First-principles data

Crystal & Symmetry & Case & measured & Method & Remark & Result \\
\hline
HfCl$_4$ & P2/c & uniaxial [100] strain of -1% & - & HSE06@PBE & - & theoretical electronic band gap 5.46 eV \\
Hf$_2$PbSiO$_8$ & Imm2 & - & - & GGA-PBEsol & - & volume 11.6 Å³ per atom \\
Al$_4$Sb$_3$As & P$\bar{4}$3m & - & - & HSE & - & theoretical electronic band gap 1.38 eV \\
ZnMg$_3$SSe$_3$ & R3m & - & - & PET-OMat-S (machine-learned potential) & - & C44 16.74 GPa; polycrystalline Poisson's ratio ν (Hill average) 0.331; v$_L$ (polycrystal) 4.708 km/s; polycrystalline shear wave velocity 2.367 km/s; elastic Debye temperature θ$_D$ 269.8 K \\
hexagonal MgCsCl$_3$ & - & biaxial ε$_∥$ = -4.5%, (0001) plane & unstrained MgCsCl3 (P63/mmc): band gap 8.5 eV & GGA-PBE & - & theoretical electronic band gap 5.34 eV \\
orthorhombic HfSrO$_3$ & Pnma & - & - & r²SCAN & - & ΔE relative to P4/mbm -11.09 meV atom⁻¹ \\
Cu$_2$LaSi$_2$ & I4/mmm & uniaxial [110] strain of +4.5% & - & r2SCAN+D3(BJ) & - & density of states N(E) averaged over approximately E$_F$ ± 0.2 eV 0.280 states/eV per atom \\
Fe2CoPd2Ni & Amm2 & +3% uniaxial strain along [010], other dimensions held & - & PET-OMat-S (machine-learned potential) & - & total energy per atom referenced to zero strain 7.129 meV atom⁻¹; uniaxial tensile stress (negative in compression) 5.802 GPa \\
Co$_{12}$Mo$_2$NbTa & P$\bar{6}$m2 & - & - & GGA-PBE & - & density of states N(E) averaged over approximately E$_F$ ± 0.4 eV 0.938 states/eV per atom; near-E$_F$ spin polarization -9.75 %; largest local magnetic moment (spin contribution) 0.430 μ_B \\
SnZn$_4$SiO$_8$ & P2/m & - & - & TPSS & doubtful: it includes the strain energy of another functional's geometry & E$_f$ -1.69 eV per atom \\
Al$_3$Cu$_3$Ni$_2$ & C2/m & +3% biaxial strain in (010), no Poisson relaxation & - & PET-OMAD-S (machine-learned potential) & - & total energy per atom referenced to zero strain 16.60 meV atom⁻¹; average in-plane normal stress (+ tensile, − compressive) 6.627 GPa \\
Ti$_2$MgO$_4$ spinel & Fd$\bar{3}$m & 5 GPa & - & revPBE & - & density of states N(E) averaged over approximately E$_F$ ± 0.4 eV 0.565 states/eV per atom \\
Bi$_2$Ag$_2$SO$_3$ & Imm2 & - & - & HSE06@PBE & - & theoretical electronic band gap 0.83 eV \\
In6Al2P7As & P3m1 & - & - & GGA-PBEsol & - & E$_f$ -0.27 eV per atom \\
CoFe$_3$B$_4$ & Imm2 & - & - & MACE-MPA-0 (machine-learned potential) & without LO-TO splitting & highest Γ-point phonon frequency 772 cm^-1 \\
hcp Tc & - & uniaxial [1$\bar{1}$00] strain of +1.2% & unstrained Tc (P63/mmc): volume 14.30 Å³/atom (diffraction) & GGA-PBE & - & volume 14.6 Å³ per atom \\
CoCdO$_2$ & R$\bar{3}$m & biaxial ε$_∥$ = -2.4%, (11$\bar{2}$0) plane & - & GGA-PBEsol & - & length of lattice vector c 15.71 angstrom; mass per unit volume 7.776 g/cm3; average nearest-neighbor distance 2.109 angstrom; shortest bond length from O to its first coordination sphere 2.048 angstrom; distance from O to its farthest first-shell neighbor 2.340 angstrom; perpendicular strain ε$_⊥$ along the (11$\bar{2}$0) normal 4.391 % \\
GaIn$_3$Y$_2$N$_6$ & Cm & - & - & PET-MAD-S 1.6 (machine-learned potential) & - & bulk modulus K 129 GPa \\
ReSSe & P3m1 & - & - & PBE+D3(BJ) & - & bulk modulus K 49 GPa \\
Co$_4$GeSi$_3$ & R3 & 1.5 GPa & - & PET-OMAD-S (machine-learned potential) & - & volume 10.8 Å³ per atom \\
Pb3ZrNb2O9 & P4/mmm & +1% biaxial strain in the (001) plane & - & GGA-PBEsol & - & theoretical electronic band gap 0.00 eV \\
Al$_4$Ga$_3$ScN$_8$ & Cm & - & - & r²SCAN & - & volume 11.3 Å³ per atom \\
In$_2$SbAs & P3m1 & - & - & GGA-PBEsol & - & volume 31.1 Å³ per atom \\
Nb$_4$Ta$_3$N$_7$ & I4/mmm & I4/mmm ordering, 57% unlike pairs & - & GGA-PBE & - & cell parameter a 3.110 angstrom; length of lattice vector c 31.31 angstrom; mass per unit volume 11.11 g/cm3; average nearest-neighbor distance 2.192 angstrom \\
InAg$_5$PO$_6$ & P312 & - & - & MACE-MPA-0 (machine-learned potential) & - & polycrystalline shear modulus in the Voigt-Reuss-Hill approximation 37.88 GPa; VRH Young's modulus 103.6 GPa; C11 200.1 GPa; C12 101.6 GPa; C13 88.07 GPa; C33 220.3 GPa \\
Y2AlBN4 & Cm & at 7.5 GPa & - & PBE0@PBE & - & theoretical electronic band gap 3.73 eV \\
δ-WN & P$\bar{6}$m2 & uniaxial ε_[1$\bar{1}$00] = +3.6%, ε$_⊥$ = 0 & - & GGA-PBE & - & frequency of the lowest Γ-point optical mode (negative values denote imaginary frequencies) 398.2 cm^-1 \\
TaYO$_4$ & P$\bar{4}$m2 & - & - & GGA-PBEsol & doubtful & electron effective mass 0.65 m_0 \\
BSb & - & sheet & - & PBEsol0 & - & theoretical E$_g$ (direct) 1.092 eV \\
In$_2$O$_3$ & Pnma & - & In2O3 (R-3c): volume 12.61 Å³/atom (diffraction) & SevenNet-l3i5+D3(BJ) (machine-learned potential) & - & volume 12.2 Å³ per atom \\
layered perovskite TiSr$_2$O$_4$ & - & - & band gap 3.52 eV (powder, 295 K, diffuse reflectance) & GGA-PBE & - & theoretical electronic band gap 1.99 eV \\
ReMnSr$_2$Sb$_4$ & I$\bar{4}$m2 & - & - & DFT-LDA & - & magnetic moment per atom 0.33 Bohr magnetons per atom \\